When Al3GaO6 (Pc) (-2% strain applied along the [010] axis) is calculated with DFT (PBEsol), the computed smallest valence-to-conduction band gap at the same k-point is 4.427 eV. Experiment gives Al3GaO6 (alloy, R-3c) a band gap of 7.88 eV (film, XPS energy-loss onset).